Simulation summary

optB88-vdW gives a 2D slab of NbWS₄ in Pmma, #51 (2-layer-thick film) a density of states within about 0.2 eV of the Fermi energy of 0.495 states/eV per atom.
PBE predicts that the (10-10) surface of α-MnTe in P63/mmc (14.6 Å film) (remark: not the ground state) has an average nearest-neighbour interatomic distance of 2.816 Å, a slab thickness d between the centres of the outermost atoms of 13.50 Å and a smallest interatomic separation of 2.743 Å.
SevenNet-0 (machine-learned potential) gives the (010) facet of ordered ZnS₀.₅Se₀.₅ in Pmc2₁, #26 (20.5 Å thick film) an E_surf of 0.33 J/m^2.
PBEsol gives the (112̄0) facet of Al₃PAs₂ in P3m1, #156 (5.9 Å thick film) an E_vac − E_VBM of 5.44 eV.
PBE gives the (110) surface of zinc-blende GaN in F-43m (8.0 Å film) a calculated Eg^dir of 1.728 eV. As measured, bulk GaN (zincblende, F-43m) has a band gap of 3.3 eV (0 K, direct).
vdW-DF2 gives a neutral O-site vacancy (site 5 of 10) in In₄AsPO₁₀ in P1, #1 (supercell size: 32 atoms) a calculated widest gap in the density of states around EF of 1.415 eV and a calculated E_gap (HOMO-LUMO) of 1.415 eV.
PBE gives the (0001) facet of Mn₃Ir in P6₃/mmc, #194 (8.0 Å thick film) (remark: doubtful) a calculated energy gap of 0.00 eV. Experimentally, bulk Mn3Ir (L12 (AuCu3 type), Pm-3m) has a band gap of 0 eV (metallic, no gap).
PBE gives a neutral O-site vacancy (site 1 of 2) in trisilver tetroxide in P2₁/c, #14 (supercell size: 28 atoms) a density of states within about 0.4 eV of the Fermi energy of 0.385 states/eV per atom.
PBE gives the (100) facet of LuNi₂Ge₂ in I4/mmm, #139 (4.0 Å thick film) an average nearest-neighbour interatomic distance of 2.392 Å, a slab thickness d between the centres of the outermost atoms of 2.801 Å and a smallest interatomic separation of 2.325 Å.
PBE predicts that the (100) facet of TaVP₂ in Imm2, #44 (9.6 Å thick film) has a density of states within about 0.2 eV of the Fermi energy of 0.661 states/eV per atom.
PBE+D3 gives ordered In₀.₅Ga₀.₅Se in P3m1, #156 a cell volume per atom of 27.7 Å³/atom.
HSE06@PBE gives plumbous bromide in Cmce, #64 a calculated Eg^dir of 3.354 eV. In experiments on PbBr2 (Pnma), the band gap is 4.1 eV (8 K, two-photon excitation spectroscopy).
LDA gives NbW₂Mo₃S₆Se₆ in P6̄2m, #189 (remark: doubtful: it includes the strain energy of another functional's geometry) an E_f of -0.91 eV/atom.
GFN1-xTB (tight binding) gives In₃P₂As in Cm, #8 a cell volume per atom of 27.0 Å³/atom.
r²SCAN+D3(BJ) predicts that ordered TaWS₀.₅Se₃.₅ in Pm, #6 has a theoretical density of 8.644 g/cm3, an average nearest-neighbour interatomic distance of 2.527 Å, a cell length a of 5.822 Å, a unit cell dimension b of 3.358 Å, a lattice parameter c of 12.91 Å and a conventional-cell β of 90.12 degrees.
PBE predicts that a neutral Cr-site vacancy in glaserite-type K₁.₅Na₀.₅CrO₄ (supercell size: 28 atoms) has an average outward displacement of the defect's nearest neighbors of -0.342 Å and a maximum host-atom displacement of 0.567 Å.